SrMnN2 (space group P4/nmm) by the learned potential PET-OMATPES, at its own relaxed structure and not DFT's => MLIP-relaxed volume 13.47 Å^3/atom, MLFF-predicted E_form after MLFF relaxation -0.770 eV per atom, MLIP energy above competing phases (MLIP-relaxed structures) 65 meV/atom
LaAl₄Si₃ (space group #2) by the learned potential PET-MAD, at its own relaxed structure and not DFT's => MLIP-relaxed volume 20.61 Å^3/atom, MLFF-predicted E_form after MLFF relaxation -0.217 eV per atom, MLIP energy above competing phases (MLIP-relaxed structures) 76 meV/atom
Ba₂Zn₃Se₅ (space group #36) by the learned potential PET-MAD, at its own relaxed structure and not DFT's => MLIP-relaxed volume 29.06 Å^3/atom, MLFF-predicted E_form after MLFF relaxation -1.399 eV per atom, MLIP energy above competing phases (MLIP-relaxed structures) 99 meV/atom
Ca2PtGeP4 (space group P2) by the learned potential PET-MAD, at its own relaxed structure and not DFT's => MLIP-relaxed volume 19.92 Å^3/atom, MLFF-predicted E_form after MLFF relaxation -0.653 eV per atom, MLIP energy above competing phases (MLIP-relaxed structures) 300 meV/atom
Nb₂InSn (space group #4) by the learned potential PET-MAD, at its own relaxed structure and not DFT's => MLIP-relaxed volume 20.46 Å^3/atom, MLFF-predicted E_form after MLFF relaxation 0.019 eV per atom, MLIP energy above competing phases (MLIP-relaxed structures) 198 meV/atom
SrZr₂O₅ (space group #62) by the learned potential PET-MAD, at its own relaxed structure and not DFT's => MLIP-relaxed volume 13.68 Å^3/atom, MLFF-predicted E_form after MLFF relaxation -3.528 eV per atom, MLIP energy above competing phases (MLIP-relaxed structures) 139 meV/atom
NbCuAu₄As₂ (space group #12) by the learned potential PET-MAD, at its own relaxed structure and not DFT's => MLIP-relaxed volume 17.78 Å^3/atom, MLFF-predicted E_form after MLFF relaxation -0.087 eV per atom, MLIP energy above competing phases (MLIP-relaxed structures) 156 meV/atom
ZrSi₂N₄ (space group #33) by the learned potential PET-MAD, at its own relaxed structure and not DFT's => MLIP-relaxed volume 12.06 Å^3/atom, MLFF-predicted E_form after MLFF relaxation -1.294 eV per atom, MLIP energy above competing phases (MLIP-relaxed structures) 161 meV/atom
PN (space group P213) by the learned potential PET-MAD, at its own relaxed structure and not DFT's => MLIP-relaxed volume 11.47 Å^3/atom, MLFF-predicted E_form after MLFF relaxation 0.028 eV per atom, MLIP energy above competing phases (MLIP-relaxed structures) 353 meV/atom
Bi₂O₃ (space group #11) by the learned potential PET-MAD, at its own relaxed structure and not DFT's => MLIP-relaxed volume 19.67 Å^3/atom, MLFF-predicted E_form after MLFF relaxation -1.209 eV per atom, MLIP energy above competing phases (MLIP-relaxed structures) 74 meV/atom; vs experiment: Bi2O3 (P-421c): volume 16.91 Å³/atom (diffraction); Bi2O3 (P21/c): formation enthalpy -573.9 kJ/mol
TiSe (space group #129) by the learned potential PET-MAD, at its own relaxed structure and not DFT's => MLIP-relaxed volume 24.72 Å^3/atom, MLFF-predicted E_form after MLFF relaxation -0.990 eV per atom, MLIP energy above competing phases (MLIP-relaxed structures) 317 meV/atom; vs experiment: TiSe (P63/mmc): volume 17.06 Å³/atom (diffraction); TiSe (phase not stated): formation enthalpy -222 kJ/mol (298.15 K, provisional value, uncertainty 42 kJ/mol, phase homogeneity range uncertain, calorimetry)
NiMoO₄ (space group #148) by the learned potential PET-OMATPES, at its own relaxed structure and not DFT's => MLIP-relaxed volume 13.43 Å^3/atom, MLFF-predicted E_form after MLFF relaxation -1.749 eV per atom, MLIP energy above competing phases (MLIP-relaxed structures) 71 meV/atom; vs experiment: NiMoO4 (C2/m): formation enthalpy -251.3 kcal/mol (298 K)
FeAl₃ (space group #194) by the learned potential PET-OMATPES, at its own relaxed structure and not DFT's => MLIP-relaxed volume 13.85 Å^3/atom, MLFF-predicted E_form after MLFF relaxation -0.206 eV per atom, MLIP energy above competing phases (MLIP-relaxed structures) 24 meV/atom; vs experiment: FeAl3 (C2/m): formation enthalpy -25 kcal/mol (298 K)
Mn₂SnSiO₆ (space group #62) by the learned potential PET-OMATPES, at its own relaxed structure and not DFT's => MLIP-relaxed volume 11.84 Å^3/atom, MLFF-predicted E_form after MLFF relaxation -2.167 eV per atom, MLIP energy above competing phases (MLIP-relaxed structures) 96 meV/atom
Ba₂C₃ (space group #12) by the learned potential PET-MAD, at its own relaxed structure and not DFT's => MLIP-relaxed volume 20.38 Å^3/atom, MLFF-predicted E_form after MLFF relaxation -0.162 eV per atom, MLIP energy above competing phases (MLIP-relaxed structures) 8 meV/atom
CrSn₃P₄ (space group #4) by the learned potential PET-OMATPES, at its own relaxed structure and not DFT's => MLIP-relaxed volume 23.19 Å^3/atom, MLFF-predicted E_form after MLFF relaxation -0.156 eV per atom, MLIP energy above competing phases (MLIP-relaxed structures) 58 meV/atom